{"formula": "alpha-Sn", "case": "+1.6% strain along [001], no Poisson relaxation", "xc": "PET-OMat-S (machine-learned potential)", "energy relative to the unstrained cell [meV/atom]": 1.334, "uniaxial stress, positive in tension [GPa]": 0.693}
{"formula": "ordered HfSe1.5Te0.5", "sg": "P3m1", "case": "-2.25% strain along [1-100], no Poisson relaxation", "xc": "rVV10", "density of states within about 0.2 eV of the Fermi level [states/eV per atom]": 0.207, "energy relative to the unstrained cell [meV/atom]": 4.211, "uniaxial stress, positive in tension [GPa]": -2.130}
{"formula": "AlGa3SnAs2Se", "sg": "Cm", "xc": "hybrid DFT (HSE06)", "highest zone-centre vibration of the computed cell [cm⁻¹]": 350.2, "energy of mixing from Ga4SnAs2Se and Al4SnAs2Se in the I-42m structure [meV/atom]": -0.564}
{"formula": "Ni3SnN", "sg": "Pm-3m", "case": "(111) in-plane biaxial strain of +3%", "xc": "LAK", "density of states within about 0.2 eV of the Fermi level [states/eV per atom]": 0.613, "energy relative to the unstrained cell [meV/atom]": 10.86, "mean in-plane stress, positive in tension [GPa]": 4.775}
{"formula": "YInP2O8", "sg": "I-4m2", "xc": "PET-OMAD-S (machine-learned potential)", "transverse speed of sound in a polycrystal [km/s]": 3.673, "elastic Debye temperature [K]": 541.0}
{"formula": "ordered C2Si0.5Ge2.5", "sg": "Cm", "xc": "DFT-PBEsol", "remark": "without LO-TO splitting", "top optical phonon [cm⁻¹]": 986}
{"formula": "VTi3Si2Ge2", "sg": "Pm", "case": "on the lattice of ZrTi3Si2Ge2", "xc": "DFT (LDA)", "density of states within about 0.2 eV of the Fermi level [states/eV per atom]": 0.694}
{"formula": "antiperovskite Sc3InN", "sg": "Pm-3m", "case": "-2.4% uniaxial strain parallel to [110]", "xc": "hybrid DFT (HSE06)", "volume [Å³ per atom]": 17.3, "experiment": "unstrained Sc3InN (Pm-3m): volume 17.60 Å³/atom (diffraction)"}
{"formula": "Ti2ZnAl", "sg": "P4/mmm", "xc": "SevenNet-0 (machine-learned potential)", "bulk modulus [GPa]": 129}
{"formula": "GeSe2", "sg": "C222", "xc": "PBEsol+D3(BJ)", "density of states within about 0.2 eV of the Fermi level [states/eV per atom]": 0.252, "mean Fermi velocity [10⁵ m/s]": 2.856}
{"formula": "Ti3ReNi2", "sg": "P4/mmm", "case": "+1.5% uniaxial strain parallel to [100]", "xc": "MACE-MPA-0 (machine-learned potential)", "remark": "without LO-TO splitting", "top optical phonon [cm⁻¹]": 272}
{"formula": "LiAgAl2S4", "sg": "I-42m", "xc": "DFT (r2SCAN)", "static permittivity": 7.0}
{"formula": "K2MgGeTe4", "sg": "I-42m", "xc": "DFT (r2SCAN)", "volume [Å³ per atom]": 33.6}
{"formula": "Ni2CuSn", "sg": "P63/mmc", "xc": "hybrid DFT (HSE06)", "volume [Å³ per atom]": 14.0, "experiment": "Ni2CuSn (Fm-3m): volume 13.05 Å³/atom (diffraction)"}
{"formula": "CaZn4", "sg": "I4/mmm", "xc": "PBEsol+D3", "volume [Å³ per atom]": 17.4}
{"formula": "Pt2InF8", "sg": "C2/m", "case": "(010) in-plane biaxial strain of +2%", "xc": "HISS", "computed band gap [eV]": 0.00}
{"formula": "Na2Tl3Br5", "sg": "C2/m", "xc": "MACE-MPA-0 (machine-learned potential)", "shear modulus (Hill average) [GPa]": 7.07, "Young's modulus (Hill average) [GPa]": 18.53, "Poisson's ratio (Hill average)": 0.310, "longitudinal speed of sound in a polycrystal [km/s]": 2.243, "transverse speed of sound in a polycrystal [km/s]": 1.177, "elastic Debye temperature [K]": 120.5}
{"formula": "CdLuAlSe3Te", "sg": "P1", "xc": "MACE-MPA-0 (machine-learned potential)", "remark": "without LO-TO splitting", "top optical phonon [cm⁻¹]": 314}
{"formula": "wurtzite BAs", "sg": "P63mc", "xc": "DFT (LDA)", "volume [Å³ per atom]": 13.3, "experiment": "BAs (F-43m): volume 13.63 Å³/atom (diffraction)"}
{"formula": "2H-SiC", "sg": "P63mc", "xc": "rev-vdW-DF2", "volume [Å³ per atom]": 10.5, "experiment": "volume 10.34 Å³/atom (diffraction)"}
{"formula": "BiSbO4", "sg": "I41/a", "xc": "DFT (LDA)", "hole mass (harmonic mean over directions) [m_e]": 1.357}
{"formula": "YInGa2N4", "sg": "P3m1", "xc": "DFT (r2SCAN)", "lowest optical phonon at the zone centre (negative if imaginary) [cm⁻¹]": 54.07, "mean lattice thermal conductivity at 300 K [W/(m K)]": 28.39, "lattice thermal conductivity across the c axis at 300 K [W/(m K)]": 34.91, "lattice thermal conductivity along the c axis at 300 K [W/(m K)]": 15.36, "mean lattice thermal conductivity at 300 K with a single isotope of each element [W/(m K)]": 29.00}
{"formula": "Mg2V2IBr7", "sg": "Cm", "xc": "BEEF-vdW", "remark": "not the ground state", "net moment [μB per atom]": 0.50}
{"formula": "Zr2MoAu", "sg": "Fm-3m", "case": "lattice fixed to that of Ti2MoAu", "xc": "DFT (r2SCAN)", "remark": "without LO-TO splitting", "top optical phonon [cm⁻¹]": 242}
{"formula": "Cu3Au-type VPt3", "case": "+2% uniaxial strain parallel to [111]", "xc": "hybrid DFT (HSE06)", "remark": "doubtful", "net moment [μB per atom]": 0.33, "experiment": "unstrained VPt3 (Pm-3m): saturation moment per atom 0.025 μB (4.2 K, high-field magnetization to 150 kOe)"}
{"formula": "MnNi3Ga2", "sg": "P-3m1", "case": "(0001) in-plane biaxial strain of +1.5%", "xc": "HSEsol", "computed band gap [eV]": 0.00}
{"formula": "InSnO3", "sg": "P-31m", "xc": "SCAN", "computed band gap [eV]": 1.42}
{"formula": "Mg2BiSbO6", "sg": "R-3", "xc": "DFT-PBEsol", "static permittivity": 22.9}
{"formula": "InPtPd2", "sg": "P4/mmm", "xc": "PET-OMAD-S (machine-learned potential)", "elastic constant C44 [GPa]": 75.75, "Poisson's ratio (Hill average)": 0.357, "longitudinal speed of sound in a polycrystal [km/s]": 4.138, "transverse speed of sound in a polycrystal [km/s]": 1.954, "elastic Debye temperature [K]": 261.3}
{"formula": "Sc3GaAl2N6", "sg": "P3m1", "case": "lattice fixed to that of In3GaAl2N6", "xc": "DFT-PBEsol", "lowest optical phonon at the zone centre (negative if imaginary) [cm⁻¹]": 68.82}
{"formula": "Na2CaHfTe4", "sg": "P2/m", "case": "-1.6% biaxial strain in the (001) plane", "xc": "PET-OMAD-S (machine-learned potential)", "remark": "without LO-TO splitting", "top optical phonon [cm⁻¹]": 208}
{"formula": "Ru2IrSi3", "sg": "P4/mmm", "xc": "PBEsol+SOC", "density of states within about 0.2 eV of the Fermi level [states/eV per atom]": 0.514}